{"formula": "TiCo2Sn2", "sg": "Pmmn", "xc": "r2SCAN", "fractional change in magnetic moment per fractional change in volume": 2.68, "bulk modulus under hydrostatic loading [GPa]": 135}
{"formula": "Ca3Pd2Zn", "sg": "No. 62", "xc": "r2SCAN", "average Bader charge of Ca [e]": 1.32, "average Bader charge of Pd [e]": -1.78, "average Bader charge of Zn [e]": -0.40}
{"formula": "lanthanum disulphide (LaS2)", "sg": "No. 62", "xc": "r2SCAN", "G [GPa]": 40.7, "elastic modulus [GPa]": 103, "Poisson coefficient": 0.26, "crystallographic density D_x [g/cc]": 4.82, "bulk modulus under hydrostatic loading [GPa]": 70.9, "universal anisotropy index A^U": 0.13, "measured": "LaS2 (tetragonal): density = 4.9 g/cm³"}
{"formula": "Zr5In4Al", "sg": "P4/mmm", "xc": "r2SCAN", "unscreened free-electron (Drude) plasma energy [eV]": 4.48, "unscreened plasma energy (minimum over polarisation directions) [eV]": 2.51, "lowest bulk plasmon energy [eV]": 14.54, "solar-weighted absorptance of an optically thick sample [%]": 47, "visible light transmittance of a 10 nm film [%]": 29, "width of the energy range where the principal components of Re ε differ in sign [eV]": 0.00}
{"formula": "NH4CrF4", "sg": "No. 135", "xc": "r2SCAN+U+rVV10", "shortest N–H bond length [Å]": 1.03, "shortest Cr–F bond length [Å]": 1.89}
{"formula": "BaRhIrSi2", "sg": "I-4m2", "xc": "r2SCAN", "wavelength of the dip in reflectivity [nm]": 410, "reflectivity at the dip wavelength [%]": 37}
{"formula": "Hf2RhAu", "sg": "No. 12", "xc": "r2SCAN", "Hf 5d orbital occupancy per atom": 3.0, "centre of gravity of the occupied Hf 5d states with respect to the Fermi energy [eV]": -2.63, "Rh 4d orbital occupancy per atom": 8.3, "centre of gravity of the occupied Rh 4d states with respect to the Fermi energy [eV]": -3.28, "Au 5d orbital occupancy per atom": 9.5, "centre of gravity of the occupied Au 5d states with respect to the Fermi energy [eV]": -5.62}
{"formula": "Au4InSb", "sg": "No. 8", "xc": "r2SCAN", "Im ε_inter at ħω = 3 eV": 7.8, "Im ε_inter at ħω = 5 eV": 4.8}
{"formula": "Nb5Cu4Si4", "sg": "No. 87", "xc": "r2SCAN", "400–700 nm absorption cross section per volume of a sphere in water in the small-particle limit [μm²/μm³]": 13, "700–1350 nm absorption cross section per volume of a sphere in water in the small-particle limit [μm²/μm³]": 4.4}
{"formula": "Y2RuZn", "sg": "Fm-3m", "xc": "r2SCAN", "Im ε_inter at ħω = 3 eV": 9.8, "Im ε_inter at ħω = 5 eV": 11}
{"formula": "Sc3ZrO", "sg": "No. 123", "xc": "r2SCAN", "400–700 nm absorption cross section per volume of a sphere in water in the small-particle limit [μm²/μm³]": 20, "700–1350 nm absorption cross section per volume of a sphere in water in the small-particle limit [μm²/μm³]": 6.4}
{"formula": "Tl4CrI6", "sg": "P4/mnc", "xc": "r2SCAN+U+rVV10 shifted to the HSE06 gap", "computed absorption threshold measured from the band-gap energy [eV]": 1.16, "optical absorption edge at 10 μm⁻¹ (direct transitions only) [eV]": 3.91, "coefficient of direct absorption for 589 nm light [per μm]": 0.030, "theoretical maximum power conversion efficiency of a 0.5 μm thick solar cell from direct absorption [%]": 5.8}
{"formula": "KUH2Cl8", "sg": "P-1", "xc": "HSE06", "computed VBM–CBM gap [eV]": 3.75}
{"formula": "Sn3O2F2", "sg": "Pnma", "case": "119Sn Mössbauer spectrum", "xc": "r2SCAN+rVV10", "mean IS (vs. CaSnO3 or SnO2) [mm/s]": 3.03}
{"formula": "Ba3InBi3", "sg": "No. 64", "xc": "HSE06", "computed VBM–CBM gap [eV]": 0.47}
{"formula": "ErNiC2", "sg": "Amm2", "xc": "r2SCAN", "remark": "metallic, and in good metals electrons carry most of the heat", "B/G ratio": 1.61, "speed of sound (longitudinal) [km/s]": 6.02, "transverse sound velocity [km/s]": 3.51, "average sound velocity [km/s]": 3.89, "characteristic Debye temperature Θ [K]": 510, "κ_ph,min [W m⁻¹ K⁻¹]": 1.4}
{"formula": "NaCaFe2Si4O12", "sg": "No. 1", "xc": "r2SCAN+U shifted to the HSE06 gap", "refractive index n (λ → ∞)": 1.79, "ε_∞": 3.19, "index of refraction at 589 nm": 1.78, "static electronic birefringence": 0.075, "589 nm birefringence": 0.082, "optical absorption edge at 1 μm⁻¹ (direct transitions only) [eV]": 1.42}
{"formula": "Ca3Ni6Sn5", "sg": "No. 71", "xc": "r2SCAN", "real part of the relative permittivity at 633 nm": -2.8, "ε_2 at 633 nm": 13}
{"formula": "LiBa2AsO", "sg": "No. 11", "xc": "r2SCAN+rVV10", "ΔH_f [eV per atom]": -1.84}
{"formula": "Cu10In7", "sg": "No. 12", "xc": "r2SCAN", "Cu 3d orbital occupancy per atom": 9.7, "centre of gravity of the occupied Cu 3d states with respect to the Fermi energy [eV]": -3.42, "In 5s orbital occupancy per atom": 1.2, "centre of gravity of the occupied In 5s states with respect to the Fermi energy [eV]": -5.96, "In 5p orbital occupancy per atom": 2.4, "centre of gravity of the occupied In 5p states with respect to the Fermi energy [eV]": -3.67}
{"formula": "trirutile magnesium antimonate", "xc": "HSE06", "computed direct band gap [eV]": 3.20, "computed fundamental gap including spin–orbit effects [eV]": 3.21, "computed smallest same-k valence-to-conduction gap with SOC [eV]": 3.21, "measured": "optical gap = 4.3 eV (powder, optical)"}
{"formula": "Sr2AcNpN4", "sg": "No. 10", "xc": "r2SCAN shifted to the HSE06 gap", "refractive index n (λ → ∞)": 2.71, "ε_∞": 7.33, "index of refraction at 589 nm": 2.97, "static electronic birefringence": 0.219, "589 nm birefringence": 0.398, "optical absorption edge at 1 μm⁻¹ (direct transitions only) [eV]": 1.19}
{"formula": "CsK4Br5", "sg": "No. 71", "xc": "HSE06", "computed VBM–CBM gap [eV]": 5.56}
{"formula": "Cs2Ce2TiS6", "sg": "No. 12", "xc": "HSE06", "computed direct band gap [eV]": 2.12}